Calculated properties

Q: What does DFT (r2SCAN) give for KNa2Ag3P2 (space group R-3m)?
A: The lattice constant a is 5.672 Å and the c is 19.93 Å.

Q: What does r²SCAN+D3(BJ) give for Br1 Cu1 Se2 (space group P2₁/c)?
A: The lattice constant a is 7.846 Å, the cell parameter along the b axis is 4.830 Å and the c is 11.84 Å.

Task: estimate the DFT-PBEsol result for N substituting for O (5-fold site) in La2Cu2O5 (space group Cm) (1 in 20).
Answer: lattice constant a 7.644 Å, cell parameter along the b axis 15.90 Å, c 5.326 Å, average distance from the dopant site to its nearest neighbor 1.842 Å and lattice volume change on a per-atom basis 0.278 %

Task: estimate the DFT (r2SCAN) result for a K_{Ba} center in Ba1 O6 Ta4 (space group P4/mmm) (1 out of 4).
Answer: lattice constant a 4.174 Å, c 8.177 Å, ⟨d⟩ from the doped site to its 12 NNs 2.925 Å and lattice volume change on a per-atom basis -0.480 %

Q: What does DFT (r2SCAN) give for Fe3 Sc1 (space group R3̄m)?
A: The lattice constant a is 4.976 Å and the c is 23.89 Å.

Task: estimate the hybrid DFT (HSE06) result for a N_{O} center in B2 Ga1 Lu1 O6 (space group R3̄) (N doping level: 16.7%).
Answer: lattice constant a 4.784 Å, c 15.54 Å, average distance from the dopant site to its nearest neighbor 1.450 Å and lattice volume change on a per-atom basis 2.620 %

Task: estimate the r²SCAN+rVV10 result for a Hf_{Te} center (6-fold site) in O9 Te4 (space group R3̄) (1 out of 16).
Answer: lattice constant a 9.380 Å, c 14.36 Å, ⟨d⟩ from the doped site to its 6 NNs 2.057 Å and lattice volume change on a per-atom basis 0.440 %

Task: estimate the hybrid DFT (HSE06) result for CN (space group Pnnm).
Answer: lattice constant a 3.912 Å, cell parameter along the b axis 5.263 Å and c 2.357 Å
In experiments on it, a = 3.935 Å (single crystal, synchrotron single-crystal XRD, on the paper's own axes).

Task: estimate the DFT (r2SCAN) result for Ge1 Mn3 Nb2 (space group P6₃/mmc).
Answer: lattice constant a 4.918 Å, c 8.018 Å, calculated density 8.371 g cm⁻³, ⟨d_NN⟩ 2.563 Å and mean nearest-neighbour (NN) distance of germanium for a coordination number of 6 2.480 Å

Q: What does DFT (r2SCAN) give for Co4 Ru1 Zr1 (space group F4̄3m)?
A: The lattice constant a is 6.770 Å, the calculated density is 9.164 g cm⁻³, the ⟨d_NN⟩ is 2.524 Å and the mean nearest-neighbour (NN) distance of ruthenium for a coordination number of 16 is 2.839 Å.

Task: estimate the DFT (r2SCAN) result for CdZn3Se4 (space group Cm).
Answer: lattice constant a 15.16 Å, cell parameter along the b axis 4.072 Å and c 7.082 Å

Task: estimate the DFT (r2SCAN) result for a Pd_{Rh} center in Li1 Rh1 Sn1 Zr1 (space group F4̄3m) (1 out of 8).
Answer: lattice constant a 6.456 Å, ⟨d⟩ from the doped site to its 8 NNs 2.811 Å and lattice volume change on a per-atom basis 0.664 %